Computed values

Crystal & Space group & System & Functional & Remark & Result & experiment \\
\hline
SrTeS3 & No. 33 & - & r2SCAN+rVV10 & - & r.m.s. amplitude of vibration of strontium parallel to the a axis at 298 K 0.119 Å; b-axis RMS displacement of Sr at 298 K 0.144 Å; rms vibrational amplitude of strontium in the c direction at 298 K 0.159 Å; r.m.s. amplitude of vibration of tellurium parallel to the a axis at 298 K 0.108 Å; b-axis RMS displacement of Te at 298 K 0.115 Å; rms vibrational amplitude of tellurium in the c direction at 298 K 0.117 Å & - \\
NiPt6Al & Fmmm & - & r2SCAN + spin-orbit coupling & - & nickel orbital moment m_orb for S ∥ c 0.002 Bohr magnetons; aluminum orbital moment m_orb for S ∥ c -0.003 Bohr magnetons; μ_orb of Ni (spins ∥ b) 0.017 Bohr magnetons; μ_orb of Al (spins ∥ b) 0.000 Bohr magnetons & - \\
AgHgPuO5 (silver mercury plutonium oxide) & No. 15 & - & r²SCAN & - & zz component of the Hg electric-field-gradient tensor in its principal axis system -60.1 ×10²¹ V/m²; ηQ(Hg) 0.04; magnitude of CQ(Hg) 562 MHz; Hg NQR frequency ν_NQR (highest line) 281 MHz & - \\
Na6CdF12 & R-3 & - & HSE06 & - & theoretical band gap 0.2 eV & - \\
TlAg2OsCl8 & P-1 & - & r2SCAN+rVV10 & - & magnitude of CQ(Os) 125 MHz; Os NQR frequency ν_NQR (highest line) 65.9 MHz & - \\
alpha-quartz-type BAsO4 & - & electron transport & r2SCAN + spin-orbit coupling & - & absolute Seebeck coefficient S(T = 900 K) at doping level N = 1e+21 cm⁻³ -52 uV/K & - \\
Ag2CuAsO4 & P1 & Mo on As's site, in the growth that favours it most & r2SCAN with HSE06 band edges & further charges may be stable & formation energy with the Fermi level at midgap 0.45 eV & - \\
Mg-Ti-In compound MgTi2In2 & No. 127 & - & r2SCAN + spin-orbit coupling & - & magnetocrystalline anisotropy K -0.42 MJ/m³; magnetic anisotropy energy (MAE) -0.14 meV per magnetic atom & - \\
HfZrO4 (hafnium zirconium oxide) & No. 2 & zirconium-on-hafnium antisite, in the growth limit that most favours this defect & r2SCAN with HSE06 band edges & further charges may be stable & formation energy at the VBM for charge state 0 0.00 eV & - \\
rhombohedral GeTe & - & - & optB88-vdW & - & bulk modulus 33 GPa & bulk modulus 38.7 GPa (rhombohedral, ceramic, 300 K, derived from ultrasonic sound velocities) \\
AuAs4 & P21/c & - & r²SCAN & - & zz component of the Au electric-field-gradient tensor in its principal axis system 11.5 ×10²¹ V/m²; ηQ(Au) 0.90; magnitude of CQ(Au) 152 MHz; Au NQR frequency ν_NQR (highest line) 85.7 MHz & - \\
CuMnFe4O8 & F-43m & - & r2SCAN+U & - & plasma energy ħω_p 0.33 eV; √⟨v_F²⟩ 0.94 ×10⁵ m/s; ρ0λ product 502 ×10⁻¹⁶ Ω m²; spin polarization P of the electric current 73 % & - \\
amorphous Sb16Si10S66.6Te7.4 & - & - & a learned potential & the network and its density may be an artifact of the potential & average coordination 2.373 & - \\
MgGa2TeSe3 & No. 1 & - & r2SCAN+rVV10 & - & r.m.s. amplitude of vibration of tellurium parallel to the a axis at 298 K 0.109 Å; b-axis RMS displacement of Te at 298 K 0.109 Å; rms vibrational amplitude of tellurium in the c direction at 298 K 0.116 Å; r.m.s. amplitude of vibration of selenium parallel to the a axis at 298 K 0.111 Å; b-axis RMS displacement of Se at 298 K 0.111 Å; rms vibrational amplitude of selenium in the c direction at 298 K 0.106 Å & - \\
Mo-Cr-Pd compound MoCrPd6 & No. 123 & - & r2SCAN + spin-orbit coupling & - & molybdenum orbital moment m_orb for S ∥ c 0.003 Bohr magnetons; chromium orbital moment m_orb for S ∥ c 0.003 Bohr magnetons; orbital moment μL of Mo for spins parallel to the a axis -0.007 Bohr magnetons; orbital moment μL of Cr for spins parallel to the a axis 0.006 Bohr magnetons & - \\
Fe-Rh-Pd compound Fe6RhPd5 & No. 71 & - & r2SCAN + spin-orbit coupling & - & magnetocrystalline anisotropy K 0.81 MJ/m³; magnetic anisotropy energy (MAE) 0.14 meV per magnetic atom; magnetocrystalline anisotropy field μ₀H_A 1.3 T; dimensionless magnetic hardness (κ) 0.66; theoretical maximum energy product 468 kJ/m³ & - \\
RhAu2Zn & P4/mmm & 197Au Mössbauer spectrum & r²SCAN & - & Mössbauer quadrupole splitting of gold 1.38 mm/s; zz component of the Au electric-field-gradient tensor in its principal axis system 12.2 ×10²¹ V/m²; ηQ(Au) 0.63 & - \\
RbK2VF5 (rubidium potassium vanadium fluoride) & No. 71 & - & r2SCAN+U shifted to the HSE06 gap & - & direct absorption onset at α = 10 μm⁻¹ 8.33 eV & - \\
AgAuSe (silver gold selenide) & No. 12 & 197Au Mössbauer resonance & r²SCAN & - & Mössbauer quadrupole splitting of gold -3.81 mm/s; zz component of the Au electric-field-gradient tensor in its principal axis system -35.7 ×10²¹ V/m²; ηQ(Au) 0.19 & - \\
ZnVO3F & P21/m & - & r²SCAN & - & single-axis rms displacement u_rms (Zn, 0 K) 0.046 Å; single-axis rms displacement u_rms (V, 0 K) 0.037 Å; single-axis rms displacement u_rms (O, 0 K) 0.059 Å; single-axis rms displacement u_rms (F, 0 K) 0.061 Å & - \\
Mg2(SO3)(SO4) & No. 2 & - & r²SCAN & - & m*_pol (electron) 4.9 m_0 & - \\
Ag-Au-Ga compound Ag3Au4Ga & No. 139 & - & r²SCAN & - & zz component of the Au electric-field-gradient tensor in its principal axis system -6.10 ×10²¹ V/m²; ηQ(Au) 0.86; magnitude of CQ(Au) 80.7 MHz; Au NQR frequency ν_NQR (highest line) 45.1 MHz & - \\
TiPd6Au2 & Fmmm & 197Au Mössbauer spectrum & r²SCAN & - & Mössbauer quadrupole splitting of gold -0.98 mm/s; zz component of the Au electric-field-gradient tensor in its principal axis system -9.27 ×10²¹ V/m²; ηQ(Au) 0.02 & - \\
Sn2Ge4Te7 & No. 166 & - & r2SCAN+rVV10 & - & shear modulus G 14.6 GPa; Young's modulus 38.5 GPa; Poisson ratio 0.32; universal anisotropic index 1.3 & - \\